{"formula": "corundum-type titanium(III) oxide", "sg": "#167", "case": "-1.5% uniaxial strain along [1-100]", "xc": "GFN1-xTB (tight binding)", "volume [Å³/atom]": 9, "experimental value": "unstrained Ti2O3 (R-3c): volume = 10.44 Å³/atom (diffraction)"}
{"formula": "cubic ZnNaCs2F6", "sg": "#225", "xc": "PET-MAD-S 1.6 (machine-learned potential)", "volume [Å³/atom]": 16}
{"formula": "NiCu4", "sg": "P42/m", "xc": "MACE-MPA-0 (machine-learned potential)", "volume [Å³/atom]": 12}
{"formula": "orthorhombic Ir2Pd3PtFe2", "sg": "#47", "xc": "PET-OMat-S (machine-learned potential)", "volume [Å³/atom]": 14}
{"formula": "tetragonal Al7PSb6", "sg": "#119", "xc": "HSE06", "volume [Å³/atom]": 28}
{"formula": "monoclinic Ta2NiSe6", "sg": "#12", "xc": "r2SCAN+rVV10", "volume [Å³/atom]": 22}
{"formula": "tetragonal Ni6MnTa", "sg": "#123", "xc": "PBEsol", "volume [Å³/atom]": 11}
{"formula": "monoclinic Sn2GeO3", "sg": "#15", "xc": "PBEsol", "volume [Å³/atom]": 15}